How well do first-principles methods describe C9H6Br3N (P-1)?

Volume: calculated: r2SCAN+rVV10 12.7 Å³/atom | experiment: 13.09 Å³/atom (120 K, diffraction)